CuNi3O4 [Cmmm] | r2SCAN+U | cell volume per atom: 9.3 A^3/atom
spinel zirconium(IV) nitride | DFT-r2SCAN | ρ: 5.74 g cm⁻³ | decomposition energy ΔEd (compound minus competing phases): 43 meV/atom | atomization energy per atom: 6.94 eV per atom; vs expt.: Zr3N4 (cubic (c-Zr3N4), I-43d): density = 7.15 g/cm³
niobium dioxide [P4_2/n, #86] | r2SCANh | magnetic moment: 0.00 Bohr magnetons per atom
trivanadium heptoxide [I4/mmm, #139] | DFT-r2SCAN (remark: the magnetic order is undecided) | maximum local magnetic moment: 0.82 μ_B | magnetization: 0.10 T | abs((N_↑ − N_↓)/(N_↑ + N_↓)) at EF: 89 % | energy by which FM order is favored over the best competing order: 1 meV per magnetic atom
UMn2CdO6 [R3, #146] | r2SCAN+U | ΔEf: -2.44 eV per atom
CoMn5Ge2 [Amm2, #38] | DFT-r2SCAN | cell volume per atom: 13.8 A^3/atom
Cu5Zr3 [Cmce, #64] | DFT-r2SCAN (remark: the magnetic order is undecided) | maximum local magnetic moment: 0.10 μ_B | magnetization: 0.00 T | abs((N_↑ − N_↓)/(N_↑ + N_↓)) at EF: 0.00 % | energy by which FM order is favored over the best competing order: 0.0 meV per magnetic atom
ZnNi2GeO5 [P21/m] | r2SCAN+U | maximum local magnetic moment: 1.68 μ_B | magnetization: 0.00 T | energy by which FM order is favored over the best competing order: -53 meV per magnetic atom
RaAg2F8 [I-4] | DFT-r2SCAN | calculated band gap Eg: 2.31 eV
LuAg3Br6 [P2/c], no spin | r2SCAN+rVV10 | ρ: 5.89 g cm⁻³ | atomization energy per atom: 3.38 eV per atom
GaSrS3 [C2, #5] | DFT-r2SCAN | ρ: 3.53 g cm⁻³ | decomposition energy ΔEd (compound minus competing phases): 46 meV/atom | atomization energy per atom: 4.11 eV per atom
SnIr6Sc [Fm-3m, #225] | DFT-r2SCAN | ρ: 17.94 g cm⁻³ | decomposition energy ΔEd (compound minus competing phases): 121 meV/atom | atomization energy per atom: 6.56 eV per atom | electronic DOS g(EF): 0.88 per eV per atom
OsTa2Si [P4_2/n, #86] | DFT-PBEsol | magnetic moment: 0.00 Bohr magnetons per atom
vanadium dioxide [P2_1/c, #14] | DFT-r2SCAN | magnitude of the largest tight-binding hopping matrix element of the frontier d bands: 0.324 eV | on-site energy spread within the frontier d manifold: 0.61 eV | bandwidth W of the frontier d states: 2.55 eV | dimensionality of the strong-hopping network: 3
Gd2RuO5 [P42/m] | DFT-r2SCAN | ρ: 7.44 g cm⁻³ | decomposition energy ΔEd (compound minus competing phases): 70 meV/atom | atomization energy per atom: 6.32 eV per atom
MoLa2O6 [P2_1/c, #14] | DFT-r2SCAN | cell volume per atom: 12.7 A^3/atom; vs expt.: MoLa2O6 (I-42m): volume = 14.85 Å³/atom (diffraction)
Mn4Si3 [Cmcm, #63] | DFT-r2SCAN | ΔEf: -0.24 eV per atom
CrSc2ZnO6 [P1, #1] | r2SCAN+U | magnetic moment: 0.20 Bohr magnetons per atom
ordered Ta0.125Nb0.875Mn2Sn [Fm-3m, #225], (110) surface | DFT-r2SCAN | surface energy γ: 1.38 J/m²
CuBiBaF7 [P4/nmm, #129] | DFT-r2SCAN | ΔEf: -2.82 eV per atom
VTiLaN4 [Pna2_1, #33] | DFT-r2SCAN | ρ: 4.81 g cm⁻³ | atomization energy per atom: 6.15 eV per atom
V8WGe [I41/a], (231) surface | DFT-r2SCAN | surface energy γ: 2.81 J/m²
Ti2RuO5 [Pmn21] | r2SCAN+U | ΔEf: -2.66 eV per atom
PdHgSe2 [P4_2/mmc, #131] | r2SCAN+rVV10 | magnetic moment: 0.00 Bohr magnetons per atom
ZrRhCoTe6 [P2_1/m, #11] | r2SCAN+rVV10 | ρ: 7.36 g cm⁻³ | decomposition energy ΔEd (compound minus competing phases): 34 meV/atom | atomization energy per atom: 4.08 eV per atom | electronic DOS g(EF): 0.28 per eV per atom
ordered Sn0.5Ge0.5O2 [P2_1/c, #14] | r2SCAN+rVV10 | ΔEf: -1.90 eV per atom
MnRh3Sb4 [P2/m] | r2SCAN+rVV10 | ΔEf: -0.43 eV per atom
GdAlO2 [P-3] | DFT-r2SCAN | ρ: 7.08 g cm⁻³ | decomposition energy ΔEd (compound minus competing phases): 82 meV/atom | atomization energy per atom: 6.34 eV per atom | electronic DOS g(EF): 0.07 per eV per atom
MoSc2N [P4/nmm, #129] | DFT-r2SCAN | ρ: 5.38 g cm⁻³ | decomposition energy ΔEd (compound minus competing phases): 19 meV/atom | atomization energy per atom: 5.70 eV per atom | electronic DOS g(EF): 0.38 per eV per atom
Mn2Li2Na2P2S [I4mm, #107] | DFT-r2SCAN | compression modulus: 45 GPa
Cu2Mn3Se4 [P-43m] | DFT-HSE06 | calculated Eg^dir: 1.77 eV
GaRh3Co2Fe6 [P2/m, #10] | DFT-r2SCAN | ρ: 9.13 g cm⁻³ | decomposition energy ΔEd (compound minus competing phases): 70 meV/atom | atomization energy per atom: 4.96 eV per atom | electronic DOS g(EF): 0.22 per eV per atom